First-principles data

Formula	Space group	Case	experiment	Method	Remark	Result
Pt$_{2}$CuAl	#123	-	-	OFR2	-	DOS near E$_{F}$ (about ±0.2 eV) 0.192 states/eV per atom; ⟨v$_{F}$⟩ 6.284 10⁵ m/s
SiSe$_{2}$	#164	on the lattice of SiS2	-	r2SCAN+rVV10	-	calculated direct gap E$_{g}$,dir 1.554 eV
TaWMo$_{2}$As$_{4}$	#25	-	-	PET-MAD-S 1.6 (machine-learned potential)	-	heat of formation -0.25 eV atom⁻¹
L10 VRh	-	-	-	DFT-PBEsol	-	single-crystal elastic constant C13 191.3 GPa; single-crystal elastic constant C33 406.8 GPa; single-crystal elastic constant C44 136.4 GPa; ν$_{H}$ 0.316; v$_{L}$ (polycrystal) 6.465 km s⁻¹; aggregate shear-wave velocity V$_{S}$ 3.356 km s⁻¹
CsSnCl3	Pnma	-	-	PET-OMAD-S+D3(BJ) (machine-learned potential)	-	heat of formation -1.60 eV atom⁻¹
Sc$_{2}$AlF$_{9}$	#164	-	-	r2SCAN+D3(BJ)-ATM	-	average volume per atom 14.6 Å3/atom
CaMoO$_{4}$	#63	-	CaMoO4 (I41/a): band gap 3.87 eV (powder, optical band gap)	DFT-HSE06	-	calculated direct gap E$_{g}$,dir 5.241 eV
Ta2Se	P4/nmm	-	-	rVV10	-	DOS near E$_{F}$ (about ±0.2 eV) 0.710 states/eV per atom
FrCsRhF$_{5}$	#47	-	-	rMS-RPBEl	-	heat of formation -2.10 eV atom⁻¹
SrAg2PbS4	I-42m	+1.5% uniaxial strain along [100]	-	DFT-r2SCAN	-	DOS near E$_{F}$ (about ±0.2 eV) 0.565 states/eV per atom; elastic strain energy 1.457 meV atom⁻¹; σ (uniaxial, tension positive) 1.269 GPa
ordered HgS$_{0.4}$Te$_{0.6}$	#160	-	-	HSEsol	-	calculated electronic band gap 0.00 eV
Ni$_{2}$B	#140	at 8 GPa	-	PET-OMat-S (machine-learned potential)	without LO-TO splitting	highest-frequency Γ mode without LO–TO splitting 514 1/cm